Simulation summary

α-NaS (space group P-62m) by PBEsol => density 2.075 g cm⁻³, mean distance to the closest neighbouring atom 2.502 Å, a 7.599 Å, lattice parameter c 5.284 Å, avg. NN distance (S) 2.138 Å [experiment: density = 2.01 g/cm³ (α, Na2O2 type), a = 7.629, c = 5.394 Å (X-ray rotation and powder photographs)]
Al$_{12}$Ta, (001) film, thickness ~8 Å, Ti replacing the outermost Al atoms by PW91 (remark: doubtful) => mean density of states in a window of roughly ±0.2 eV centred on E$_{F}$ 1.130 states/eV per atom
ordered W$_{0.5}$Mo$_{0.5}$N (space group P3m1, #156), (11$\bar{2}$0) facet, 7.3 Å thin film by PBEsol => mean density of states in a window of roughly ±0.2 eV centred on E$_{F}$ 0.462 states/eV per atom
CSi7 (space group Amm2) by PBEsol => mean density of states in a window of roughly ±0.4 eV centred on E$_{F}$ 0.135 states/eV per atom
CoHf$_{2}$Ni$_{3}$Si$_{4}$ (space group Cm, #8) by r2SCAN (remark: doubtful: it includes the strain energy of another functional's geometry) => enthalpy of formation -0.7 eV/atom
C15 Laves phase TaV$_{2}$, Hf substitutional on Ta, 1-in-8 replacement by PBE (remark: doubtful) => mean density of states in a window of roughly ±0.4 eV centred on E$_{F}$ 1.145 states/eV per atom
Sb2Te3 (space group R-3m), sheet, 2 layers by HSE06 => electron affinity 4.2 eV
AlGa$_{2}$N$_{3}$ (space group P3m1, #156), (11$\bar{2}$0) facet, 7.9 Å thin film by LDA => ionisation energy 5.9 eV
η2-AlCu, neutral Cu vacancy (site 3 of 3), in the copper-rich limit, using a cell of 30 atoms by r2SCAN+D4 (remark: doubtful: it includes the strain energy of another functional's geometry) => E$_{f}$ 1.0 eV
monoclinic Ga$_{2}$O$_{3}$ by PET-OMAD-S (machine-learned potential) => cell volume per atom 11 Å³ per atom [experiment: volume = 10.44 Å³/atom (273 K, diffraction)]
BaO$_{6}$PbTi$_{2}$ (space group Pmm2, #25), N substitutional on O (site 4 of 4), 8.33% N doping by PBE => net spin magnetic moment per cell 1 Bohr magnetons, maximum site-projected spin moment 0.257 Bohr magnetons
NiTc$_{3}$ (space group Pm$\bar{3}$m, #221) by PBEsol => mixing enthalpy (reference states: Tc and Ni, both in space group Fm$\bar{3}$m) -59.44 meV/atom, Hill-averaged Poisson ratio 0.298, longitudinal wave speed c$_{L}$ in a polycrystal 6.718 km/s, S-wave velocity of the polycrystalline material 3.607 km/s, Debye temperature from elastic wave velocities 509.5 K
GaAl3As3Sb (space group Cm), (010) surface, 8.1 Å film by LDA => ionisation energy 5.3 eV
Ni2GeSi (space group P21/m), (001) surface, 11.3 Å film by PBEsol => work function φ 4.5 eV
Ge2N2O (space group Cmc21), (010) surface, 11.6 Å film by MACE-MPA-0 (machine-learned potential) => surface energy γ 1.4 J m-2
CSi (space group P3m1, #156) by HSE06 => theoretical largest energy gap near the Fermi level 2.672 eV, theoretical E$_{LUMO}$ − E$_{HOMO}$ 2.672 eV [experiment: CSi (phase not stated): band gap = 2.3 eV (298 K, one of two polymorphs)]